Simulation summary

Q: What does r2SCAN meta-GGA give for β-SiC (under uniaxial strain of -0.8% in the [110] direction)?
A: The CBM effective mass is 0.29 m0.
Measurements on unstrained SiC (zincblende, F-43m) find an electron mass of 0.31 m_e.

Q: What does DFT (PBE) give for AlN (under biaxial strain of +2% in the (0001) plane, other dimensions fixed)?
A: The CBM effective mass is 0.28 m0.

Task: estimate the DFT-LDA result for half-Heusler LuPdSb (remark: doubtful: the gap is so narrow that the bands may be inverted).
Answer: CBM effective mass 0.62 m0

Q: What does DFT (PBEsol) give for InAlN2 (R-3m) (+3.38% shear strain between [1-100] and [0001]) (remark: doubtful)?
A: The CBM effective mass is 0.32 m0.

Task: estimate the DFT (PBEsol) result for rutile SnO₂ (#136).
Answer: CBM effective mass 0.18 m0
Measurements on it find an electron mass of 0.3 m_e (density-of-states).

Task: estimate the SCAN result for wurtzite ZnS (P63mc).
Answer: CBM effective mass 0.20 m0
As measured, it has an electron mass of 0.28 m_e (experimental value quoted from Madelung's 1992 compilation).

Q: What does DFT (PBEsol) give for Al₃PAs₂ (#156) ((101̄0) in-plane biaxial strain of +1%)?
A: The CBM effective mass is 0.32 m0.

Q: What does r2SCAN meta-GGA give for β-NaN₃?
A: The CBM effective mass is 1.49 m0.

Q: What does MS2 give for Cs₂AgSbCl₆ double perovskite (P = 4 GPa)?
A: The CBM effective mass is 0.36 m0.

Q: What does GFN1-xTB (tight binding) give for c-BN ((110) in-plane biaxial strain of -1%)?
A: The CBM effective mass is 0.85 m0.

Task: estimate the DFT (PBEsol) result for ordered Al₀.₅Ga₀.₅N (#166).
Answer: CBM effective mass 0.32 m0

Q: What does SCAN give for α-GeTe (#160) ((0001) in-plane biaxial strain of +1.6%)?
A: The CBM effective mass is 0.40 m0.